DFT results

formula; space group; system; functional; volume [Å³ per atom]; measured
rhombohedral Mn1 S1; R-3m; -; MACE-MPA-0 (machine-learned potential); 16.7; Mn1 S1 (F-43m): volume 21.95 Å³/atom (diffraction)
orthorhombic ordered NbTi3Si3.5Ge0.5; Pmmm; under 4 GPa; DFT (r2SCAN); 14.6; -
hexagonal Cu1 La1 Ni4; P-6m2; +1% strain applied along the [0001] axis; DFT (PBEsol); 14.0; -
YNi4B; P6/mmm; +2.4% biaxial strain in the (10-10) plane; DFT-LDA; 11.9; -
cubic Nb3 Sn1; Pm-3m; -; PET-MAD-S 1.6 (machine-learned potential); 18.8; Nb3 Sn1 (Pm-3n): volume 18.49 Å³/atom (diffraction)
orthorhombic La1 Na1 O6 Zr2; Imm2; -; DFT (PBEsol); 13.3; -
2H-WTe2; -; +2.4% biaxial strain parallel to (0001); rev-vdW-DF2; 26.4; -
HfWO5; Pmm2; +1% biaxial strain in the (001) plane; MACE-MPA-0 (machine-learned potential); 15.0; -
GeHf3O8; Cmmm; -; MACE-MPA-0 (machine-learned potential); 12.0; -
orthorhombic ordered GeS0.8Se0.2; Immm; -; DFT-LDA; 19.0; -
rhombohedral In1 Ni2 O6 Sb1; R3; -2% biaxial strain parallel to (0001); MACE-MPA-0 (machine-learned potential); 11.2; -
orthorhombic Al1 As3 Ga2; Imm2; -; PET-OMat-S (machine-learned potential); 23.7; -
WMo3; Cmmm; -3% uniaxial strain along [010]; PET-OMAD-S (machine-learned potential); 15.3; -
cubic ordered Cd0.25Zn0.75Se; P-43m; +1.6% biaxial strain parallel to (001); Stillinger-Weber (force field); 24.3; -
monoclinic ordered Sn0.5Ge0.5O2; P21/c; -1% biaxial strain parallel to (001); rigid-ion Morse (force field); 10.5; -
tetragonal Ge4 Mn1 Se2 Te3; I4mm; +2% strain applied along the [001] axis; DFT (PBE); 25.5; -
hexagonal Hf1 N1; P63/mmc; -; DFT (PBE); 12.1; Hf1 N1 (Fm-3m): volume 11.53 Å³/atom (diffraction)
NiAs-type SnCu; -; -; SevenNet-0 (machine-learned potential); 19.4; volume 19.33 Å³/atom (diffraction)
monoclinic ordered In0.125Ga0.5Al0.375N; Cm; -; SevenNet-0 (machine-learned potential); 11.8; -
HfZrN2; P4/mmm; -; RPBE; 12.1; -
rhombohedral Ag; R-3m; +1.5% strain applied along the [1-100] axis; PET-OMAD-S (machine-learned potential); 16.7; unstrained Ag (Fm-3m): volume 17.05 Å³/atom (293 K, diffraction)
rhombohedral ordered MnPS1.5Se1.5; R3; -0.5% biaxial strain parallel to (0001); rev-vdW-DF2; 21.2; -
α-Zr; -; -; DFT (PBEsol); 22.4; volume 23.28 Å³/atom (diffraction)
wurtzite ZnS; P63mc; -2.4% biaxial strain parallel to (0001); DFT (PBE); 19.5; unstrained ZnS (P63mc): volume 19.81 Å³/atom (diffraction)